{"formula": "hexagonal Ba3 Lu1 O9 V2", "sg": "P63/mmc", "xc": "PBE+U", "unit cell dimension a [Å]": 5.866, "c lattice constant [Å]": 14.22}
{"formula": "rhombohedral Mn1 N2 V1", "sg": "R-3m", "case": "-1% [11-20] uniaxial strain", "xc": "DFT-PBE", "unit cell dimension a [Å]": 2.891, "c lattice constant [Å]": 14.49, "density [g/cm^3]": 6.400, "mean NN distance [Å]": 2.049, "minimum first-shell coordination distance d_min of V [Å]": 2.060, "longest V–neighbour distance in the first coordination sphere [Å]": 2.070}
{"formula": "orthorhombic O6 Pb1 Sr1 Zr2", "sg": "Amm2", "xc": "DFT-PBE", "unit cell dimension a [Å]": 8.348, "lattice constant b [Å]": 5.901, "c lattice constant [Å]": 6.016, "density [g/cm^3]": 6.424, "mean NN distance [Å]": 2.142, "shortest interatomic distance involving Pb [Å]": 2.360}
{"formula": "orthorhombic Na3 P1 S2 Se2", "sg": "Fmm2", "xc": "DFT-PBE", "unit cell dimension a [Å]": 9.755, "lattice constant b [Å]": 10.63, "c lattice constant [Å]": 7.327, "density [g/cm^3]": 2.814, "mean NN distance [Å]": 2.411}
{"formula": "H2CoO2", "sg": "P-3m1", "case": "-1.5% biaxial strain in the (0001) plane", "xc": "r2SCAN+rVV10", "unit cell dimension a [Å]": 3.073, "c lattice constant [Å]": 4.573, "density [g/cm^3]": 4.127, "mean NN distance [Å]": 1.189, "minimum first-shell coordination distance d_min of O [Å]": 0.968, "longest O–neighbour distance in the first coordination sphere [Å]": 0.968, "experiment": "unstrained H2CoO2 (β, C6 type, P-3m1): density = 3.81 g/cm³; unstrained H2CoO2 (β, CdI2 type, P-3m1): a = 3.173, c = 4.64 Å (X-ray diffraction)"}
{"formula": "Cd3ZnSe4", "sg": "Cmmm", "xc": "DFT-PBEsol", "unit cell dimension a [Å]": 7.882, "lattice constant b [Å]": 11.09, "c lattice constant [Å]": 3.939, "density [g/cm^3]": 6.930, "mean NN distance [Å]": 2.648}
{"formula": "rhombohedral C1 N3 Ti4", "sg": "R-3m", "xc": "DFT-PBEsol", "unit cell dimension a [Å]": 2.988, "c lattice constant [Å]": 29.34, "density [g/cm^3]": 5.391, "mean NN distance [Å]": 2.108, "minimum first-shell coordination distance d_min of N [Å]": 2.103, "longest N–neighbour distance in the first coordination sphere [Å]": 2.134}
{"formula": "orthorhombic Co1 O7 Rb1 Ta2", "sg": "Pmma", "xc": "PBE+U", "unit cell dimension a [Å]": 5.667, "lattice constant b [Å]": 11.46, "c lattice constant [Å]": 5.524}
{"formula": "trigonal Co5 Mn1 Ni4", "sg": "P3m1", "case": "-3% [1-100] uniaxial strain", "xc": "DFT-PBEsol", "unit cell dimension a [Å]": 2.405, "c lattice constant [Å]": 19.95, "density [g/cm^3]": 9.507, "mean NN distance [Å]": 2.397, "minimum first-shell coordination distance d_min of Co [Å]": 2.369, "longest Co–neighbour distance in the first coordination sphere [Å]": 2.486}
{"formula": "trigonal Al1 Ga1 N1 P1", "sg": "P3m1", "xc": "DFT-PBEsol", "unit cell dimension a [Å]": 3.513, "c lattice constant [Å]": 11.61, "density [g/cm^3]": 3.793, "mean NN distance [Å]": 2.067, "minimum first-shell coordination distance d_min of Al [Å]": 1.893, "longest Al–neighbour distance in the first coordination sphere [Å]": 2.341}
{"formula": "B1 NaBr", "case": "at 1.5 gigapascals", "xc": "DFT-r2SCAN", "unit cell dimension a [Å]": 5.817, "density [g/cm^3]": 3.472, "mean NN distance [Å]": 2.909, "minimum first-shell coordination distance d_min of Br [Å]": 2.909, "longest Br–neighbour distance in the first coordination sphere [Å]": 2.909, "volumetric change [%]": -5.694, "experiment": "NaBr (Fm-3m) at ambient pressure: a = 5.962 Å; NaBr (cubic, Fm-3m) at ambient pressure: density = 3.203 g/cm³ (298 K)"}
{"formula": "tetragonal C12 La1 Sr1", "sg": "P4/mmm", "xc": "rev-vdW-DF2", "unit cell dimension a [Å]": 4.376, "c lattice constant [Å]": 10.55, "density [g/cm^3]": 3.047, "mean NN distance [Å]": 1.554}
{"formula": "pyrite-type MgTe2", "case": "(111) biaxial strain, ε = -1.5%", "xc": "DFT-PBE", "unit cell dimension a [Å]": 7.059, "density [g/cm^3]": 5.281, "mean NN distance [Å]": 2.837, "minimum first-shell coordination distance d_min of Te [Å]": 2.783, "longest Te–neighbour distance in the first coordination sphere [Å]": 2.960, "out-of-plane strain normal to (111) [%]": 0.990, "experiment": "unstrained MgTe2 (Pa-3): a = 7.025 Å (diffraction)"}
{"formula": "β-Si3N4", "sg": "P63/m", "xc": "DFT-PBE", "unit cell dimension a [Å]": 7.665, "c lattice constant [Å]": 2.927, "density [g/cm^3]": 3.128, "mean NN distance [Å]": 1.745, "minimum first-shell coordination distance d_min of Si [Å]": 1.743, "longest Si–neighbour distance in the first coordination sphere [Å]": 1.749, "experiment": "a = 7.61, c = 2.92 Å (β), density = 3.21 g/cm³ (β, X-ray)"}
{"formula": "hexagonal Na3Sb", "sg": "P63/mmc", "xc": "DFT-PBEsol", "unit cell dimension a [Å]": 5.304, "c lattice constant [Å]": 9.430, "density [g/cm^3]": 2.757, "mean NN distance [Å]": 3.100, "minimum first-shell coordination distance d_min of Na [Å]": 3.062, "longest Na–neighbour distance in the first coordination sphere [Å]": 3.445, "experiment": "a = 5.366 Å, density = 2.67 g/cm³ (hexagonal, calculated from crystal structure)"}
{"formula": "tetragonal Cu2 In1 Se4 Tl1", "sg": "I-4", "case": "-1.2% [001] uniaxial strain", "xc": "DFT-PBE", "unit cell dimension a [Å]": 5.938, "c lattice constant [Å]": 11.79, "density [g/cm^3]": 6.091, "mean NN distance [Å]": 2.505, "minimum first-shell coordination distance d_min of Cu [Å]": 2.439, "longest Cu–neighbour distance in the first coordination sphere [Å]": 2.447}
{"formula": "wurtzite InP", "xc": "DFT-PBE", "unit cell dimension a [Å]": 4.203, "c lattice constant [Å]": 6.896, "density [g/cm^3]": 4.589, "mean NN distance [Å]": 2.576, "minimum first-shell coordination distance d_min of P [Å]": 2.576, "longest P–neighbour distance in the first coordination sphere [Å]": 2.584, "experiment": "InP (P63mc): a = 4.142, c = 6.801 Å (nanostructure, X-ray diffraction); InP (zincblende, F-43m): density = 4810 kg/m³ (298 K)"}
{"formula": "monoclinic Al3 Cu3 Ni1", "sg": "Cm", "case": "-1.5% [010] uniaxial strain", "xc": "DFT-PBEsol", "unit cell dimension a [Å]": 8.736, "lattice constant b [Å]": 3.052, "c lattice constant [Å]": 6.511, "density [g/cm^3]": 6.329, "mean NN distance [Å]": 2.478, "minimum first-shell coordination distance d_min of Ni [Å]": 2.458}
{"formula": "orthorhombic Ge1 Mo1 Si1", "sg": "Cmmm", "case": "-1.2% [001] uniaxial strain", "xc": "DFT-PBE", "unit cell dimension a [Å]": 4.645, "lattice constant b [Å]": 8.094, "c lattice constant [Å]": 4.580, "density [g/cm^3]": 7.585, "mean NN distance [Å]": 2.632, "minimum first-shell coordination distance d_min of Si [Å]": 2.598}
{"formula": "PbVNAs", "sg": "P3m1", "xc": "rev-vdW-DF2", "unit cell dimension a [Å]": 3.249, "c lattice constant [Å]": 8.206, "density [g/cm^3]": 7.683, "mean NN distance [Å]": 2.238}
{"formula": "trigonal Ge2 Si1", "sg": "P3m1", "case": "+0.75% [11-20] uniaxial strain", "xc": "DFT-PBEsol", "unit cell dimension a [Å]": 3.963, "c lattice constant [Å]": 19.35, "density [g/cm^3]": 4.356, "mean NN distance [Å]": 2.413, "minimum first-shell coordination distance d_min of Si [Å]": 2.399, "longest Si–neighbour distance in the first coordination sphere [Å]": 2.425}
{"formula": "orthorhombic Si2 Ti1 W1", "sg": "Pmc21", "xc": "DFT-r2SCAN", "unit cell dimension a [Å]": 3.906, "lattice constant b [Å]": 4.830, "c lattice constant [Å]": 6.061, "density [g/cm^3]": 8.360, "mean NN distance [Å]": 2.481, "minimum first-shell coordination distance d_min of W [Å]": 2.516}
{"formula": "TiV3O8", "sg": "Pmm2", "xc": "DFT-PBE", "unit cell dimension a [Å]": 6.489, "lattice constant b [Å]": 6.500, "c lattice constant [Å]": 5.791}
{"formula": "tetragonal Al2 Ge1 Mn2 Pb1", "sg": "P4mm", "xc": "DFT (LDA)", "unit cell dimension a [Å]": 3.986, "c lattice constant [Å]": 5.931, "density [g/cm^3]": 7.818, "mean NN distance [Å]": 2.522}
{"formula": "rhombohedral C1 Si1 Ti2", "sg": "R-3m", "case": "at 2 gigapascals", "xc": "DFT-PBE", "unit cell dimension a [Å]": 3.043, "c lattice constant [Å]": 19.39, "density [g/cm^3]": 4.352, "mean NN distance [Å]": 2.260}
{"formula": "monoclinic Ge8 S3 Se2 Te3", "sg": "C2/m", "case": "at 3 gigapascals", "xc": "DFT-r2SCAN", "unit cell dimension a [Å]": 26.01, "lattice constant b [Å]": 3.957, "c lattice constant [Å]": 6.821, "density [g/cm^3]": 5.788, "mean NN distance [Å]": 2.693, "minimum first-shell coordination distance d_min of Te [Å]": 2.854}
{"formula": "trigonal Cr3 Mo4 N8 Ti1", "sg": "P3m1", "xc": "DFT-r2SCAN", "unit cell dimension a [Å]": 2.807, "c lattice constant [Å]": 21.77, "density [g/cm^3]": 7.821, "mean NN distance [Å]": 2.093, "minimum first-shell coordination distance d_min of Ti [Å]": 2.136, "longest Ti–neighbour distance in the first coordination sphere [Å]": 2.140}
{"formula": "hexagonal Co6 Ta1 W1", "sg": "P-6m2", "case": "(0001) biaxial strain, ε = +0.75%", "xc": "DFT (LDA)", "unit cell dimension a [Å]": 5.070, "c lattice constant [Å]": 4.016, "density [g/cm^3]": 13.34, "mean NN distance [Å]": 2.446, "minimum first-shell coordination distance d_min of W [Å]": 2.515, "longest W–neighbour distance in the first coordination sphere [Å]": 2.536}
{"formula": "PbSn3O8", "sg": "Cmmm", "xc": "DFT-PBEsol", "unit cell dimension a [Å]": 6.816, "lattice constant b [Å]": 6.836, "c lattice constant [Å]": 6.531, "density [g/cm^3]": 7.545, "mean NN distance [Å]": 2.078}
{"formula": "monoclinic Mo1 Se8 Ti1 Zr2", "sg": "P2/m", "case": "-3% [010] uniaxial strain", "xc": "PBE+D3(BJ)", "unit cell dimension a [Å]": 6.185, "lattice constant b [Å]": 3.444, "c lattice constant [Å]": 12.06, "density [g/cm^3]": 6.194, "mean NN distance [Å]": 2.579, "minimum first-shell coordination distance d_min of Se [Å]": 2.543}
{"formula": "tetragonal Al1 Hg1 In1 Te4", "sg": "I-4", "xc": "DFT-PBEsol", "unit cell dimension a [Å]": 6.120, "c lattice constant [Å]": 12.22, "density [g/cm^3]": 6.189, "mean NN distance [Å]": 2.688, "minimum first-shell coordination distance d_min of Te [Å]": 2.636, "longest Te–neighbour distance in the first coordination sphere [Å]": 2.827}
{"formula": "cubic Bi3 Sr4", "sg": "I-43d", "xc": "DFT-PBE", "unit cell dimension a [Å]": 10.21, "density [g/cm^3]": 6.106, "mean NN distance [Å]": 3.416, "minimum first-shell coordination distance d_min of Bi [Å]": 3.416, "longest Bi–neighbour distance in the first coordination sphere [Å]": 3.656, "experiment": "a = 10.101 Å (diffraction)"}